We ran GW (G0W0 from r²SCAN) on In substituting for Ag in AgNCO [P21/m] (1 in 8) and found that its calculated largest gap near E_F is 4.414 eV and its calculated energy gap between occupied and unoccupied states is 4.414 eV. Experiment gives undoped MgCu2SnS4 (I-42m) a band gap of 1.6 eV. When Ag substituting for Cu in stannite-type MgCu2SnS4 (12.5% Ag) is calculated with DD-r²SCANH, the calculated largest gap near E_F is 1.659 eV and the calculated energy gap between occupied and unoccupied states is 1.659 eV. When a neutral Ge antisite on the Co site (site 2 of 2) in clinopyroxene cobalt metagermanate (40-atom cell) is calculated with GGA-PBEsol (remark: doubtful), the calculated largest gap near E_F is 0.327 eV. When P substituting for Sb in Li3SbS4 [I-42m] (1 in 8) is calculated with HISS, the calculated largest gap near E_F is 4.073 eV and the calculated energy gap between occupied and unoccupied states is 4.073 eV. In the lab, undoped KBiS2 (R-3m) shows a band gap of 1.55 eV (powder, diffuse reflectance). When a neutral missing K atom in potassium bismuth disulfide [P-3m1] (36-atom cell) is calculated with WC, the calculated largest gap near E_F is 1.138 eV and the calculated energy gap between occupied and unoccupied states is 0.000 eV. When a neutral Te antisite on the Pb site in Pb2CdSeTe2 [P-3m1] (24-atom cell) is calculated with r²SCAN, the calculated largest gap near E_F is 0.377 eV and the calculated energy gap between occupied and unoccupied states is 0.377 eV. Experimentally, LiNbO3 (trigonal, R3c) has a band gap of 4.2 eV (single crystal). When ilmenite lithium metaniobate is calculated with DD-PBE0, the calculated largest gap near E_F is 6.331 eV and the calculated energy gap between occupied and unoccupied states is 6.331 eV. When Ga4Al2PAs5 [R3] is calculated with HSE, the calculated largest gap near E_F is 1.670 eV and the calculated energy gap between occupied and unoccupied states is 1.670 eV. When NaAu3HfTe4 [P-43m] is calculated with r²SCANh, the calculated largest gap near E_F is 1.382 eV and the calculated energy gap between occupied and unoccupied states is 1.382 eV. When CsMg2Cd2As3 [P4mm] is calculated with r²SCAN, the calculated largest gap near E_F is 1.337 eV and the calculated energy gap between occupied and unoccupied states is 1.337 eV. We ran WC on a neutral native Te interstitial in Mg2CdHg4Te7 [Cm] (42-atom cell) and found that its calculated largest gap near E_F is 0.418 eV and its calculated energy gap between occupied and unoccupied states is 0.418 eV. When a neutral Te antisite on the Bi site in LiGeBiTe3 [P3m1] (24-atom cell) is calculated with HSE, the calculated largest gap near E_F is 0.510 eV and the calculated energy gap between occupied and unoccupied states is 0.000 eV. In experiments on LaAlO3 (R-3c), the band gap is 5.6 eV (single crystal, optical measurement). When rhombohedral perovskite lanthanum aluminium oxide is calculated with LDA+U, the calculated largest gap near E_F is 3.773 eV and the calculated energy gap between occupied and unoccupied states is 3.773 eV. We ran r²SCANh on Li2BaSiSSe3 [Cm] and found that its calculated largest gap near E_F is 3.108 eV and its calculated energy gap between occupied and unoccupied states is 3.108 eV. When undoped MgGeP2 (sphalerite, F-43m) is measured, the band gap is 2.0 eV. When Pd substituting for Ge in chalcopyrite magnesium germanium diphosphide (1 in 10) is calculated with LDA, the calculated largest gap near E_F is 0.497 eV and the calculated energy gap between occupied and unoccupied states is 0.000 eV. We ran r²SCANh on Fe substituting for Zn in Hg2Zn2Se3Te [P-4m2] (1 in 8) and found that its calculated largest gap near E_F is 0.653 eV, its calculated energy gap between occupied and unoccupied states is 0.653 eV, its net spin magnetisation per cell is 4 μ_B and its largest local spin magnetic moment μ_spin is 3.557 μ_B. When P substituting for N (site 1 of 6) in YTa3N6 [P21/m] (4.17% P) is calculated with TASK, the calculated largest gap near E_F is 0.889 eV and the calculated energy gap between occupied and unoccupied states is 0.889 eV. We ran HSE on Li3YAs2 [C2/m] and found that its calculated largest gap near E_F is 0.632 eV and its calculated energy gap between occupied and unoccupied states is 0.632 eV. We ran HSE on a neutral H interstitial in AsP3 [R3] (36-atom cell) and found that its calculated largest gap near E_F is 1.466 eV and its calculated energy gap between occupied and unoccupied states is 0.000 eV. We ran CAM-B3LYP on a neutral missing Cd atom (site 2 of 6) in Cd3ZnS4 [Pm] (32-atom cell) (remark: doubtful: the run may have ended in a false, metastable or unconverged electronic or spin state) and found that its calculated largest gap near E_F is 2.030 eV and its calculated energy gap between occupied and unoccupied states is 0.000 eV. Experiment gives AgCNS (C2/c) a band gap of 3.4 eV (powder, nanostructure, diffuse reflectance). We ran RS-DDH on Se substituting for S in AgCNS [Pnnm] (6.25% Se) and found that its calculated largest gap near E_F is 4.438 eV and its calculated energy gap between occupied and unoccupied states is 4.438 eV. When Sn substituting for Ge in Li2VGeO5 [P4/nmm] (1 in 4) is calculated with HSEsol (remark: doubtful), the calculated largest gap near E_F is 3.165 eV. When Te substituting for S (site 2 of 3) in HfSn2S3Se3 [P3m1] (1 in 12) is calculated with HSE06+D3(BJ), the calculated largest gap near E_F is 1.301 eV and the calculated energy gap between occupied and unoccupied states is 1.301 eV. When a neutral Te antisite on the Se site in SnGe3SeTe3 [Cm] (48-atom cell) is calculated with HSE, the calculated largest gap near E_F is 0.443 eV and the calculated energy gap between occupied and unoccupied states is 0.443 eV.